Benchmark for Na3Ca3InP4 (P63mc)

### Volume
| source | value | notes |
|---|---|---|
| r²SCAN | 24.47 Å³/atom | calculated |
| measured | 24.64 Å³/atom | 200 K, diffraction |

### Lattice constant a
| source | value | notes |
|---|---|---|
| r²SCAN | 9.355 Å | calculated |
| measured | 9.358 Å | 200 K, diffraction |

### Lattice constant c
| source | value | notes |
|---|---|---|
| r²SCAN | 7.104 Å | calculated |
| measured | 7.148 Å | 200 K, diffraction |